First-principles data

[SCAN] PbZnSSe (space group P4/mmm): near-Fermi-level density of states (DOS, window half-width ≈ 0.2 eV) = 0.183 states/eV per atom, average vF = 7.491 10⁵ m/s
[LAK] pyrochlore lanthanum hafnate (space group Fd-3m): computed direct band gap = 5.124 eV
[PBE+D3(BJ)] WSTe (space group P63mc): density = 9.318 g cm⁻³, average nearest-neighbor distance ⟨dNN⟩ = 2.523 Å, unit-cell edge length a = 3.319 Å, c-axis lattice parameter = 12.83 Å, mean distance d_avg of the 6 nearest atoms from the W site = 2.572 Å
[DFT (PBE)] ordered Hg0.5Cd0.5Se (space group P3m1), pressure: 2 GPa (remark: without LO-TO splitting): highest optical phonon frequency at Γ = 182 cm-1
[PET-MAD-S 1.6 (machine-learned potential)] MgTe (magnesium telluride) (space group P63mc) (remark: without LO-TO splitting): highest optical phonon frequency at Γ = 292 cm-1
[r2SCAN+rVV10] TiTaSe2Te2 (space group P-6m2): near-Fermi-level density of states (DOS, window half-width ≈ 0.2 eV) = 0.566 states/eV per atom
[DFT (PBEsol)] NiNa2O2 (space group Immm), uniaxial [100] strain of +3%: unit-cell edge length a = 2.916 Å, unit-cell edge length b = 4.558 Å, c-axis lattice parameter = 9.308 Å, density = 3.668 g cm⁻³, average nearest-neighbor distance ⟨dNN⟩ = 2.064 Å, shortest Ni nearest-neighbour distance = 1.894 Å
[DFT (PBEsol)] SnHfO4 (space group I41/a): computed VBM–CBM gap = 3.09 eV
[DFT (PBEsol)] Zn3Zr (space group I4/mmm): density = 7.486 g cm⁻³, average nearest-neighbor distance ⟨dNN⟩ = 2.738 Å, unit-cell edge length a = 4.139 Å, c-axis lattice parameter = 14.89 Å, mean distance d_avg of the 12 nearest atoms from the Zn site = 2.832 Å
[DFT (PBEsol)] gamma-dicalcium silicate: ΔEf = -3.17 eV per atom; vs experiment: formation enthalpy = -554 kcal/mol (γ, 298 K)
[MACE-MPA-0 (machine-learned potential)] Mg4CdO5 (space group I4/m): GH = 88.80 GPa, E_Hill = 220.5 GPa, single-crystal elastic constant C11 = 244.9 GPa, single-crystal elastic constant C12 = 83.95 GPa, single-crystal elastic constant C13 = 97.32 GPa, single-crystal elastic constant C33 = 233.7 GPa
[GFN1-xTB (tight binding)] Ti2CN (space group P4/mmm), pressure: 2 GPa: cell volume per atom = 9.5 Å3/atom
[PBE+D3(BJ)] TaSe2 (tantalum diselenide) (space group P63/mmc): cell volume per atom = 20.9 Å3/atom; vs experiment: volume = 21.58 Å³/atom (diffraction)
[PET-OMAD-S (machine-learned potential)] δ-WN (space group P-6m2) (remark: without LO-TO splitting): highest optical phonon frequency at Γ = 471 cm-1
[DFT (PBEsol)] ordered Ta0.5Nb0.5Co2 (space group R-3m), uniaxial [1-100] strain of -1%: near-Fermi-level density of states (DOS, window half-width ≈ 0.4 eV) = 1.452 states/eV per atom, spin polarization P close to the Fermi level = -2.33 %, maximum atom-resolved spin moment = 0.124 Bohr magnetons, strain energy = 1.456 meV atom⁻¹, applied uniaxial stress (σ > 0 for tension) = -3.663 GPa
[CHGNet 0.3.0 (machine-learned potential)] Fe3Mn3Ge2 (space group P-6m2), uniaxial [0001] strain of -3%: cell volume per atom = 12.0 Å3/atom
[DFT (PBEsol)] Ga4AlPAs4 (space group I-4m2): computed VBM–CBM gap = 0.91 eV
[MACE-MPA-0 (machine-learned potential)] B2NP (space group P3m1) (remark: doubtful: it includes the strain energy of another functional's geometry): ΔEf = 0.04 eV per atom
[DFT (PBEsol)] In3GaAs4 (space group Pmm2): Debye temperature from elastic constants = 252.7 K
[DFT (PBEsol)] Li2BiSbO6 (space group R3): density = 6.143 g cm⁻³, average nearest-neighbor distance ⟨dNN⟩ = 2.034 Å, unit-cell edge length a = 5.351 Å, c-axis lattice parameter = 14.41 Å, mean distance d_avg of the 6 nearest atoms from the Sb site = 2.014 Å
[GFN1-xTB (tight binding)] ordered Ge0.25Si0.75 (space group P-4m2), (100) plane strained biaxially by +1.5%: min. optical phonon freq. at Γ (imag. as negative) = 104.7 cm-1
[DFT-LDA] ordered MoS0.5Se1.5 (space group P-3m1), (0001) plane strained biaxially by +1.5% (remark: doubtful): electron band mass = 0.66 m_e
[DFT-LDA] Sn2S3Te (space group P3m1) (remark: doubtful: it includes the strain energy of another functional's geometry): ΔEf = -0.17 eV per atom
[PET-MAD-S 1.6 (machine-learned potential)] MgTl2As2 (space group R-3m) (remark: without LO-TO splitting): highest optical phonon frequency at Γ = 193 cm-1
[SCAN] alpha-VSr2O4, under biaxial strain of +1.5% in the (110) plane, other dimensions fixed: total magnetic moment per atom = 0.14 Bohr magnetons per atom
[r2SCAN meta-GGA] NbHf3N4 (space group C2/c) (remark: doubtful: it includes the strain energy of another functional's geometry): ΔEf = -1.79 eV per atom
[DFT (PBEsol)] Sb2Se3 (antimony selenide), isolated sheet: EA = 4.45 eV
[MACE-MPA-0 (machine-learned potential)] AlInCu2O5 (space group P63/mmc): GH = 28.67 GPa, E_Hill = 80.76 GPa, single-crystal elastic constant C11 = 190.0 GPa, single-crystal elastic constant C12 = 122.8 GPa, single-crystal elastic constant C13 = 131.1 GPa, single-crystal elastic constant C33 = 176.8 GPa
[DFT (PBE)] rock-salt yttrium nitride: Voigt-Reuss-Hill Poisson ratio ν_VRH = 0.197, longitudinal wave speed cL in a polycrystal = 7.436 km/s, transverse acoustic velocity vT in polycrystalline form = 4.567 km/s, Debye temperature from elastic constants = 612.0 K
[DFT (PBEsol)] ordered In0.625Sc0.375N (space group Cmm2), (010) plane strained biaxially by -0.75%: strain energy = 1.282 meV atom⁻¹, mean in-plane normal stress in the tension-positive convention = -1.707 GPa
[DFT (PBE)] MnNbSi (space group P-62m): ΔEf = -0.57 eV per atom
[DFT (PBE)] Ir2La (space group Fd-3m), uniaxial [110] strain of -1.2%: density = 15.08 g cm⁻³, average nearest-neighbor distance ⟨dNN⟩ = 2.873 Å, shortest Ir nearest-neighbour distance = 2.702 Å, longest Ir–neighbour distance in the first coordination sphere = 2.740 Å, ⟨ε⊥⟩ = 0.399 %